First-principles data

Formula; Space group; Case; Theory; Remark; Average volume per atom [Å³ per atom]; experiment
tetragonal Ba4CaBi2O2; P4/mmm; -; DFT-HSE06; -; 32.5; -
trigonal Sn2Ge4SeTe5; P3m1; -; DFT-r2SCAN; -; 28.9; -
orthorhombic In2Ga2AlAs5; Imm2; -; DFT-r2SCAN; -; 24.9; -
tetragonal ZrS2; I4/m; -; GFN1-xTB (tight binding); -; 26.9; -
monoclinic MgSF; C2/m; -; DFT-PBEsol; -; 16.8; -
wurtzite GaN; -; +2% biaxial strain parallel to (10-10); DFT-PBEsol; -; 11.7; unstrained GaN (P63mc): volume = 11.52 Å³/atom (diffraction)
tetragonal Si2C; I-4m2; -; SOGGA11; -; 12.8; -
tetragonal MgLaPd2Ga; I-4m2; -; DFT (LDA); -; 19.3; -
cubic Ba2ZnSbO6; Fm-3m; -; r2SCAN+D3(BJ); -; 13.6; -
tetragonal Hf4PbGe; I422; -; DFT-r2SCAN; -; 21.1; -
tetragonal Zr2VIn; P4/mmm; -; DFT-r2SCAN; -; 20.2; -
orthorhombic CuGaSn; Fmmm; -; DFT-PBEsol; -; 17.6; -
monoclinic Sn2TaSe4Te2; C2/m; -; BEEF-vdW; -; 30.5; -
rhombohedral LaPd2Sb; R-3m; -; DFT-HSE06; -; 22.3; -
tetragonal MgZn4O5; I-4m2; -; r2SCAN+rVV10; -; 11.7; -
tetragonal Ni3Al; I4/mmm; -; PET-OMat-S (machine-learned potential); -; 11.3; -
SiH3I; Cmc21; at 4 GPa; HSE06+D3; -; 15.4; SiH3I (P21/c) at ambient pressure: volume = 19.59 Å³/atom (diffraction)
tetragonal FeO2; P42nm; +0.8% [100] uniaxial strain; DFT-r2SCAN; -; 8.8; unstrained FeO2 (P1): volume = 14.21 Å³/atom (diffraction)
WMo3; Immm; -; mBEEF; -; 15.4; -
hexagonal LiSnN; P63mc; -; DFT-PBEsol; -; 14.9; -
orthorhombic Ti2NbMoAl4; Pmmm; -; SevenNet-0 (machine-learned potential); doubtful: it relaxed to a cell whose proportions differ from the given one's by over 8%; 16.1; -
half-Heusler MnCoTe; -; -1.5% [111] uniaxial strain; PET-OMat-S (machine-learned potential); -; 16.8; -
KLaTe2; R-3m; -; DFT-r2SCAN; -; 39.3; volume = 38.36 Å³/atom (diffraction)
orthorhombic AlBN2; Pmn21; external pressure of 4 GPa; PET-OMat-S (machine-learned potential); -; 8.0; -
trigonal Al3AsSb2; P3m1; external pressure of 2 GPa; DFT-PBEsol; -; 26.1; -
monoclinic Hf3Te2SeH3I3; Cm; -; r2SCAN+D3(BJ); -; 22.1; -
monoclinic Pb4Sn2S2TeSe3; C2; -; HSE12; -; 28.9; -
BaRhGe3; I4mm; -; MACE-MPA-0 (machine-learned potential); -; 21.9; -
monoclinic Co2CuAl2; Cm; -; DFT-PBEsol; -; 11.9; -
tetragonal YScCu2; P4/mmm; -; PET-MAD-S 1.6 (machine-learned potential); -; 18.8; -
monoclinic CsLiMgO2; C2/m; -; MACE-MPA-0 (machine-learned potential); -; 16.1; -
Ni3In2Se2; R-3m; -0.75% biaxial strain in the (11-20) plane; DFT-HSE06; -; 17.1; -